Computed values

Q: What does PBEsol+DMFT give for Cu2MoCl6 (#148) ((0001) in-plane biaxial strain of -0.75%) (remark: doubtful: the run may have ended in a false, metastable or unconverged electronic or spin state)?
A: The largest lasting moment of a d shell in the paramagnet is 2.080 μB and the largest instantaneous moment of a d shell is 2.540 μB.

Task: estimate the DD-r²SCANH result for SrSnHf2O6 (R3).
Answer: calculated band gap 4.98 eV

Task: estimate the PET-OMat-S (machine-learned potential) result for Ca2MnS3 (#12).
Answer: bulk modulus 65 GPa

Q: What does r²SCAN+rVV10 give for Hf2ZrSe3Te3 (#156)?
A: The lattice constant a is 3.850 Å, the lattice constant c is 19.64 Å, the density is 7.034 g/cm³ and the mean distance to the nearest neighbour is 2.771 Å.

Task: estimate the WC result for H8As2ClF (#216).
Answer: lowest optical phonon at the zone centre (negative if imaginary) -135.1 cm⁻¹

Q: What does PBEsol give for LuPO4 (#125)?
A: The formation energy is -2.96 eV/atom.
Measurements on LuPO4 (I41/amd) find a formation enthalpy of -1956 kJ/mol (powder, 298.15 K, oxide-melt solution calorimetry).

Q: What does r2SCAN give for InAl3BP5 (#160)?
A: The volume is 19.8 Å³/atom.

Q: What does PBEsol give for Cs2AgBiCl6 double perovskite (Fm-3m) (-2.25% biaxial strain in the (001) plane, other dimensions held)?
A: The mean electron effective mass is 0.37 m_e.

Task: estimate the PBEsol+SOC result for ScNiBi2 (#129).
Answer: calculated band gap 0.00 eV

Q: What does PET-OMat-S (machine-learned potential) give for MoMn3B4 (Pm)?
A: The bulk modulus is 245 GPa.

Task: estimate the vdW-DF2 result for COSe (#160).
Answer: calculated band gap 3.66 eV

Task: estimate the MACE-MPA-0 (machine-learned potential) result for TiIrCoAl (#216).
Answer: bulk modulus 213 GPa